First-principles data

GaRuO₄ (P2₁/c, monoclinic)
functional: r²SCAN
modulus of rigidity (G): 97 GPa
E: 256 GPa

BaMg2F6 (P4/mmm)
functional: DD-r2SCANH with spin-orbit coupling
calculated bandgap energy: 13.21 eV

rutile GeO₂ (P4₂/mnm, tetragonal), start: r²SCAN
functional: G0W0@r2SCAN
smallest vertical quasi-particle gap at the G₀W₀ level with an r²SCAN reference: 4.40 eV
G₀W₀/r²SCAN gap difference Eg(direct) − Eg(fundamental): 0.00 eV
measured: band gap 4.68 eV (rutile, 10 K, optical absorption)

CaSc2O4 (Pnma)
functional: Boltzmann equation in the hybrid HSE06
fractional contribution of the wave-like channel to κph at room temperature (BTE, HSE06 force constants): 10.29 %
ratio of maximum to minimum directional lattice thermal conductivity at room temperature from the Boltzmann transport equation with HSE06: 2.39
lowest directional lattice thermal conductivity at room temperature from the Boltzmann transport equation with HSE06: 4.64 W m-1 K-1
phonon ⟨Γ/ω⟩ at room temperature (HSE06, BTE): 1.92 %
HSE06 lattice thermal conductivity κ_lat at room temperature, averaged over x, y and z: 6.8 W m-1 K-1

NbMo₅ (Cmmm, orthorhombic)
functional: r2SCAN+rVV10
net magnetic moment μ: 0.00 μB per atom

CrCo₃(101̄1) surface (P6̄m2, hexagonal)
functional: r²SCAN
surface energy: 2.28 J m-2

Ru₃Ge₇(110) surface (Im3̄m, cubic)
functional: r²SCAN
electron work function: 4.52 eV

LuTaO₄ (P2/c, monoclinic)
functional: HSE06, of the electrons alone, at long wavelengths
birefringence Δn: 0.079
refractive index (RI): 2.016

NdIrGe(201) surface (Pnma, orthorhombic)
functional: r²SCAN
surface energy: 1.16 J m-2

Y₄Ir₃Ge (Pmm2, orthorhombic)
functional: r2SCAN, Reuss's bound at 300 K
r2SCAN-calculated K_Reuss at room temperature: 97.6 GPa

SrCdCl₄(103) surface (I4₁/a, tetragonal)
functional: r²SCAN
surface energy: 0.30 J m-2

Ca₄ZnO₅ (I4, tetragonal)
functional: HSE06 with spin-orbit coupling where it matters, at 300 K
HSE06 density-of-states hole mass mdh: 12.46 m_e
HSE06 electron DOS mass: 0.42 m_e

HfSiTe (P4/nmm)
functional: r²SCAN
intermediate-to-maximum principal plasma frequency ratio: 1
flat-surface absorptance averaged over the solar spectrum: 55 %
visible light transmittance of a film 10 nm thick: 35 %
plasmonic quality factor −ε1/ε2 at 633 nm: 0.00
R at 633 nm: 37 %
difference in %R between polarizations (λ = 633 nm): 1 points

Ca2Nb2O7 (Fd-3m)
functional: HSE06
calculated lowest direct bandgap: 2.93 eV

Ge₂TeSe₂ (Cc, monoclinic)
functional: r2SCAN+rVV10
volumetric mass density: 4.07 g/cm^3
energy relative to competing phases: 143 meV per atom
cohesive energy Ec: 3.27 eV per atom

InSb₃Se₆ (P2₁/m, monoclinic)
functional: r2SCAN+rVV10
thermal-conductivity-weighted median phonon mean free path at room temperature from r2SCAN BTE calculations: 13.3 nm
isotropic average of the lattice thermal conductivity tensor at room temperature without isotopic disorder (phonon Boltzmann equation, r2SCAN meta-GGA): 1.05 W m-1 K-1
fractional four-phonon contribution to the inverse lifetime of heat-carrying phonons at room temperature from Boltzmann transport theory at the r2SCAN level: 9.3 %
κL along the highest-κ direction at room temperature (r2SCAN, BTE): 1.99 W m-1 K-1

Pt₂AuZn₄ (R3̄m, rhombohedral)
functional: r²SCAN
net magnetic moment μ: 0.00 μB per atom

pyrochlore iridate Y₂Ir₂O₇
functional: r²SCAN
bulk modulus: 218 GPa

RaNiO₂ (Cmcm, orthorhombic)
functional: a photodiode's simulation (drift-diffusion, with HSE06's gap and AMSET on r2SCAN+U's bands)
bandwidth (BW) as a photodiode: 2.19 GHz
bandwidth-efficiency product: 1.44 GHz
photodiode saturation current density: 1925.4 A/cm²

K₂Mg₃S₄ (P2/c, monoclinic)
functional: Kwant, on bands from HSE06 with spin-orbit coupling
remark: or more, for an indirect gap, without phonons
zero-bias tunnelling resistance-area product R0A: 5 log₁₀ of Ω cm²

SrGeSe₂ (P2₁/c, monoclinic)
functional: r2SCAN+rVV10
atomic volume: 27.5 Å3/atom

RbIn₃S₅(001) surface (P2/m, monoclinic)
functional: r²SCAN
surface energy: 0.31 J m-2

L21 Cu₂TiAl
functional: Meep, on r2SCAN
extinction ratio of the wire grid at 365 nm: 28.9 dB
wire-grid polarizer transmittance at 365 nm: 65 %

Y₄As₃ (I4̄3d, cubic)
functional: r2SCAN+D4
remark: the magnetic order is undecided
maximum on-site magnetic moment: 0.21 μB
spontaneous magnetization: 0.14 T
modulus of the electron spin polarization P(EF): 26 %
min(E_non-FM) − EFM: 4 meV per magnetic atom